Crystal; Symmetry; Case; Functional; Remark; Result; experiment
LaMnAsO6; P312; -; DFT (r2SCAN); -; B0 165 GPa; -
Cr3Ga; R-3m; -; r²SCAN+rVV10; -; ΔEf -0.06 eV per atom; Cr3Ga (Pm-3n): formation enthalpy = -47.2 kJ/mol (powder, 298 K, direct synthesis calorimetry)
Bi2Ge7Te10; R3m; -; hybrid DFT (HSE06); -; computed band gap 0.28 eV; -
TlLuTeSe; P21/m; start: r²SCAN; G0W0 from r²SCAN; -; "G0W0-corrected r2SCAN minimum direct band gap 2.36 eV; minimum direct gap minus fundamental gap from G0W0 on top of r2SCAN 0.29 eV"; -
Mn(CN)2; P42nm; -; DFT (r2SCAN); -; "maximum local magnetic moment 3.82 μ_B; μ_0M_s 0.00 T; energy of the lowest non-ferromagnetic order relative to the ferromagnetic state -84 meV per magnetic atom"; -
GdMgAu2; Fm-3m; -; DFT (r2SCAN); -; net spin moment 0.00 Bohr magnetons per atom; -
BaHgO2; R-3m; -; HSEsol; -; average volume per atom 23.1 Å3/atom; BaHgO2 (P6322): volume = 20.59 Å³/atom (diffraction)
CoMnS2; I-42d; -; DFT (r2SCAN); -; "mass per unit volume 3.80 g/cm³; cohesive energy Ec 4.27 eV per atom"; -
CuSbF8; Cmme; -; DFT-PBE; -; ΔEf -1.84 eV per atom; -
CsTlHfF6; P3m1; -; DFT (r2SCAN); -; net spin moment 0.00 Bohr magnetons per atom; -
KMn2O4; P-1; -; r²SCAN+U; -; average volume per atom 13.5 Å3/atom; -
antimony arsenide; R3m; -; DFT (r2SCAN); -; net spin moment 0.00 Bohr magnetons per atom; -
LuBiTe3; P3m1; -; hybrid DFT (HSE06); -; computed minimum vertical gap between the valence and conduction bands 1.51 eV; -
RbFe2As2; I4/mmm; -; DFT-PBEsol; the magnetic order is undecided; "maximum local magnetic moment 0.84 μ_B; μ_0M_s 0.00 T; modulus of the electron spin polarization P(EF) 0.0 %; energy of the lowest non-ferromagnetic order relative to the ferromagnetic state -1 meV per magnetic atom"; -
antimony sulfobromide; R-3m; -; rev-vdW-DF2; -; average volume per atom 28.2 Å3/atom; SbSBr (Pnma): volume = 26.18 Å³/atom (diffraction)
CsF; F-43m; -; DFT (r2SCAN); -; average volume per atom 35.5 Å3/atom; CsF (Fm-3m): volume = 27.11 Å³/atom (diffraction)
LiLuO2; R-3m; -; DFT-PBE; -; average volume per atom 11.8 Å3/atom; -
Sr2CoOsO6; P-1; -; r²SCAN+U; -; ΔEf -2.18 eV per atom; -
Bi(OH)F2; P1; -; r²SCAN+rVV10; -; computed band gap 4.58 eV; -
strontium germanate; Cmcm; -; hybrid DFT (HSE06); -; "computed minimum vertical gap between the valence and conduction bands 5.00 eV; mass per unit volume 4.39 g/cm³; signed distance to the hull of all other phases (positive above) 62 meV atom⁻¹"; "SrGeO3 (cubic perovskite, Pm-3m): smallest direct gap = 3.5 eV; SrGeO3 (triclinic, P-1): density = 4.47 g/cm³ (direct density measurement)"
La2Be2TiO7; P-421m; compare: mixture; LDA against the same mixture; -; LDA energy relative to the mixture of competing phases 37 meV atom⁻¹; -
strontium iron tungstate; P21/c; -; r²SCAN+U; -; average volume per atom 12.7 Å3/atom; volume = 12.57 Å³/atom (diffraction)
BaTe2O6; Cmcm; -; DFT (r2SCAN); -; "shear elastic modulus 38 GPa; Young's modulus E 100 GPa"; -
ScCrSi; Pnma; -; DFT-PBE; -; "mass per unit volume 4.45 g/cm³; cohesive energy Ec 4.78 eV per atom; electronic density of states at the Fermi level N(EF) 0.61 per eV per atom"; -